Simulation summary

Formula, Symmetry, System, Method, Remark, Result, experiment
"Si(111), with one F on each top Si atom", -, "etch step (*Si)3SiF + MeOH(g) → (*Si)3Si(OCH3) + HF(g) (MeOH replacing F), 1.15 nm² cell", HSE06-D3(BJ)//r²SCAN+rVV10 with a ωB97M-V cluster correction, not checked against measurements, "adsorption energy before reaction (negative if bound) -0.32 eV; reaction energy (from the separated reactants to the separated products) 0.08 eV; reaction energy (from the separated reactants to the adsorbed products, before desorption) -0.06 eV; desorption energy of the gaseous product 0.14 eV", -
ScNi2In, Fm-3m, r2SCAN structure, DFT (r2SCAN), -, product ρλ of resistivity and mean free path (constant mean free path) 9.20 ×10⁻¹⁶ Ω m², -
two-atom system of uncharged Li and B in free space, -, "lowest electronic state located, positive if the negative end points away from B", scalar-relativistic r²SCAN, -, dipole moment (0.6 Å apart) -2.80 D; dipole moment (0.7 Å apart) -3.22 D; dipole moment (0.8 Å apart) -3.50 D; dipole moment (0.9 Å apart) -3.58 D; dipole moment (1 Å apart) -3.53 D; dipole moment (1.1 Å apart) -3.43 D, -
β-Si3N4(0001) with surface group densities of 6.0 nm⁻² (OH) and 6.0 nm⁻² (NH), -, "H2O adsorbed on a full inhibitor layer of bis(dimethylamino)dimethylsilane (bound by SiMe2(NMe2)2 + H* → SiC4H12N* + C2H7N; 2.0 per nm²), 1.50 nm² surface unit cell, gas-phase pressure of 10 Pa", transition-state theory on r²SCAN+rVV10, this method missed its lab check on layers' densities and losses; the slab has a lower form, "log10 of the equilibrium fractional coverage by the intact molecule, ignoring reactions (250 °C) -8.9", -
indium gallium zinc oxide, "P2/m, #10", "Rh(Ga) center, ordered cation distribution, stable (not metastable) configuration for each charge state", hybrid DFT (HSE06), not checked against measurements, transition level above valence band (+2/+1) 0.62 eV; pressure coefficient of the transition level's height above the valence band (+2/+1) -20 meV/GPa; pressure coefficient of the transition level's depth below the conduction band (+2/+1) 43 meV/GPa, -
Ru(EtCp)2 adsorbed on bare InP(110), -, "intact molecule, surface coverage 0.68 nm^-2", HSE06-D3//r²SCAN+rVV10, the same calculation in r2SCAN+rVV10 missed its lab check, adsorption energy (negative if bound) -1.19 eV, -
the gas-phase silylation Ir(acac)(cod) + SiH4 → Ir(SiH3)(cod) + Hacac, -, "Hacac: acetylacetone (enol), acac: acetylacetonate, cod: 1,5-cyclooctadiene", PBE0-D3(BJ)//ωB97X-D3(BJ), not checked against measurements, "transition-state enthalpy at 298 K (relative to the separated reactants, singlet path, step 1 of 2) 12.7 kJ/mol", -
"Ru(0001), with a quarter layer of O in hcp hollows (2×2)", -, "etch step HF(g) → F (on 1 Ru) + H (on 1 O) (HF splitting its H-F bond, starting over Ru and O), 1.01 nm² slab cell", r²SCAN+rVV10, -, zero-point correction to the activation barrier (from the adsorbed state) -0.10 eV; zero-point correction to the transition-state energy (relative to the separated reactants) -0.04 eV; zero-point correction to the adsorption energy before reaction 0.06 eV; zero-point correction to the reaction energy (from the separated reactants to the product) 0.07 eV, -
"orthorhombic antipolar Hf0.5Zr0.5O2 (space group No. 61, Pbca) containing cerium on 6.25% of its cation sites", -, "εxx = εyy = 0% referred to the polar phase's (001) plane, this phase's own lowest-energy orientation, one SQS realization, Hf15Zr15Ce2O64", r²SCAN+rVV10, -, volume per cation site 33.68 Å³; mean in-plane stress (positive if tensile) -0.5 GPa, -
alpha-hexaboron monoxide, -, -, rev-vdW-DF2, -, volume 7 Å³/atom, volume 7.37 Å³/atom (diffraction)
bare TiN(100) versus amorphous HfO2 with 6.7 OH per nm², -, "initial uptake of TiCl4 with no inhibitor, p_precursor = 10 Pa", transition-state theory on optB88-vdW//r²SCAN+rVV10 (no better than guessing on published processes), "r2SCAN+rVV10 missed its lab check on sticking probabilities; first steps on ideal surfaces, not a film's selectivity; one patch of a glass that a learned potential made; this approach missed its lab check on selectivity; uptake on HfO2 may be too high; uptake on TiN(100) may be too high", log10 of the uptake rate on TiN(100) over that on HfO2 (150 °C) 0.0; log10 of the uptake rate on TiN(100) over that on HfO2 (250 °C) 0.0; log10 of the uptake rate on TiN(100) over that on HfO2 (350 °C) 0.0, -
the intermediate in the aqueous cleavage of the Ge-Si bond of GeF3-SiH3 (a cluster model of SiGe) by OH⁻, -, "3 further explicit waters, etchant at 1 mol/L, associative path; at this point: adduct", ωB97M-V/SMD//B3LYP-D4, -, Ge-Si Wiberg bond order (bond to the leaving group) 0.91; intrinsic atomic orbital charge on the central Ge 1.42 e; intrinsic atomic orbital charge on the leaving Si 0.43 e; Ge-O Wiberg bond order (new bond) 0.72, -
SiH2N(CH3)2 adsorbate on (021)-oriented C49 TiSi2 terminated by its Si plane (lattice constants a < c < b), -, -, rev-vdW-DF2, -, longest Si-H bond length within the adsorbate 1.61 Å, -
gaseous toluene, -, "C atom (bonded to 3 C), in the isolated-molecule limit", PBEsol ΔSCF on r²SCAN+rVV10 geometries, -, "core-level C 1s binding energy (from the vacuum level, calibrated to one measured line) 290.49 eV; core-level C 1s binding-energy shift (relative to C bonded to 4 H in gaseous CH4) -0.35 eV", -
a 3-layer stack of MoSe2 in AbA BcB AbA stacking, -, "sites lettered from the bottom, anions in capitals, doped by two symmetric gates, carriers at 300 K, atoms held fixed", rev-vdW-DF2 with spin-orbit coupling, not checked against measurements, share of the carriers on layer 1 from the bottom with 0.3×10¹³ holes per cm² 0.19; share of the carriers on layer 2 from the bottom with 0.3×10¹³ holes per cm² 0.61; share of the carriers on layer 3 from the bottom with 0.3×10¹³ holes per cm² 0.19; share of the carriers on layer 1 from the bottom with 0.3×10¹³ electrons per cm² 0.29; share of the carriers on layer 2 from the bottom with 0.3×10¹³ electrons per cm² 0.41; share of the carriers on layer 3 from the bottom with 0.3×10¹³ electrons per cm² 0.29, -
reaction [Cu(C2H7O7P2)(H2O)4]⁺ ⇌ [Cu(C2H6O7P2)(H2O)3] + H2O + H⁺ in aqueous solution, -, "ligand, in any protonation state: 1-hydroxyethane-1,1-diphosphonate", PBE0-D3(BJ)/SMD//B3LYP-D4 with 12 explicit outer waters, the same calculation in ωB97M-V/SMD missed its lab check; the method's mean absolute error on like measurements is 2.2 log units; a structure keeps a stray imaginary mode, pKa at 25 °C -2.8, -
α-quartz silicon(IV) oxide, -, "O(i)–As(Si) pair, charge 0, spin 1/2, about C1 symmetry, nucleus: Si with 4 O at 1.61 Å, 3.25 Å from the atom with the most spin", PBEsol on HSE06 geometries, -, net spin on the atom (in its Voronoi cell) 0.000 electrons, -
the aqueous cleavage of the Ge-Ge bond of GeH(GeH3)2-GeH3 (a cluster model of germanium) by water, -, "3 further explicit waters, in pure water, an alternative to the lowest path found, direct path with no adduct", LC-ωPBE-D3(BJ)/SMD//B3LYP-D4, "this method missed its lab check; rough, as a constrained structure stands in for a saddle; ωB97M-V's barriers for Ge and SiGe are far above those from measured etch rates", Gibbs energy barrier at 25 °C (largest rise from the reactants or any minimum reached first) 196.4 kJ/mol, -
an isolated pair of neutral W and Pt atoms, -, "lowest electronic state found, head-on collision, by centre-of-mass energy", scalar-relativistic ωB97M-V, "not checked against measurements; lacks spin-orbit coupling, which matters here", distance of closest approach (at 1 eV) 1.823 Å; distance of closest approach (at 3 eV) 1.758 Å; distance of closest approach (at 10 eV) 1.628 Å; distance of closest approach (at 30 eV) 1.452 Å; distance of closest approach (at 100 eV) 1.219 Å, -
gaseous MgF⁺, -, "singlet, cation of: magnesium monofluoride", ωB97X-D3(BJ), -, zero-point energy 0.051 eV; harmonic wavenumber 817 cm-1, -
amorphous In-Ga-Zn-O (In:Ga:Zn = 5:1:6), -, "In atom (bonded to 4 O at 2.04 to 2.12 Å), sample 4, generated by quenching, no defect introduced", LAK on r²SCAN geometries, "such values missed their lab check, which had only other elements; a learned potential made the glass; the sign means little, as η is near 1", quadrupole coupling C_Q of ¹¹⁵In -229 MHz, -
two-atom system of uncharged Be and Te in free space, -, "lowest-energy state found, zero impact parameter, as a function of c.m. collision energy", scalar-relativistic Hartree-Fock, not checked against measurements, distance of closest approach (at 1 eV) 1.720 Å; distance of closest approach (at 3 eV) 1.599 Å; distance of closest approach (at 10 eV) 1.386 Å; distance of closest approach (at 30 eV) 1.119 Å; distance of closest approach (at 100 eV) 0.817 Å; distance of closest approach (at 300 eV) 0.591 Å, -
O* + NH2* → OH* + NH* on Si-terminated TaSi2(10-12), -, -, harmonic transition-state theory on rev-vdW-DF2, "this method missed its lab check on barriers; the surface itself rearranges; the barrier may be too low, as DFT didn't follow the whole path", "log10 of the forward rate constant in s⁻¹ (200 °C, per site at unit coverages) 2.3; log10 of the forward rate constant in s⁻¹ (300 °C, per site at unit coverages) 4.1; log10 of the forward rate constant in s⁻¹ (400 °C, per site at unit coverages) 5.4; log10 of the backward rate constant in s⁻¹ (300 °C, per site at unit coverages) 8.0", -
reaction cyclo[CH2CH2CH2CHCH]* → cyclo[CH2CH2CHCHCH]* + H* on Al-terminated RuAl(100), -, -, rev-vdW-DF2, this method missed its lab check, activation barrier from the adsorbed reactant 0.90 eV; energy of the transition state relative to the gas-phase reactant -0.15 eV, -
m-zirconium oxide, -, "Ni(Zr) center, atoms exchanged with reservoirs of the pure elements", rev-vdW-DF2 with HSE06 band edges, not checked against measurements, formation energy with Fermi level in mid gap 9.06 eV; most stable charge with Fermi level in mid gap -2 e, -
the reaction CpH* → (Cp)* + H* on Rh(111) precovered with 7.9 CO per nm², -, 1.01 nm² cell, harmonic transition-state theory on RPBE//rev-vdW-DF2, -, "log10 of the backward rate constant in s⁻¹ (300 °C, per site at unit coverages) 6.8", -
nickel monosilicide, "Pnma, #62", Pd(i) center, PBEsol on r²SCAN geometries, not checked against measurements; it pushes an atom of Ni off its site, solution energy (against bulk Pd) 0.77 eV, -
a-AlN, -, "one He atom, energetically preferred site in one glass model, centered 2.29 Å from the nearest atom of the unperturbed network, closest approach He–Al at 2.34 Å", r²SCAN+rVV10, not checked against measurements; a learned potential made the glass, "solution energy (from the free gas, negative if bound) 0.55 eV; zero-point correction to the solution energy 0.07 eV", -
B-tantalum(V) oxide, -, N(i) center, DD-RSH-CAM, a lower state may be missing; this method missed its lab check, transition level above valence band (0/-1) 3.79 eV; transition level below conduction band (0/-1) 1.87 eV; transition level above valence band (-1/-3) 4.57 eV; transition level below conduction band (-1/-3) 1.08 eV, -
an isolated pair of neutral Rh and Pb atoms, -, "lowest electronic state found, spin-unrestricted", scalar-relativistic CCSD(T), unlike r2SCAN's, net number of unpaired spins (1.3 Å apart) 1, -
2H-tungsten(IV) selenide, "P6_3/mmc, #194", "V(Se)–O(Se) pair, 2H polytype, at the measured lattice, charge 0, atom: O with 3 W at 2.05 Å, part of the defect", DFT (r2SCAN), -, Bader charge of O (ground state) -1.09 e, -
tungstenite (tungsten(IV) sulfide), "P6_3/mmc, #194", "Si(S) center, atoms exchanged with reservoirs of the pure elements", hybrid DFT (HSE06), not checked against measurements, formation energy with Fermi level in mid gap 3.27 eV; most stable charge with Fermi level in mid gap -1 e; formation energy with Fermi level at valence band top (charge 0) 3.77 eV; formation energy with Fermi level at valence band top (charge -1) 4.07 eV; formation energy with Fermi level at valence band top (charge -2) 5.32 eV, -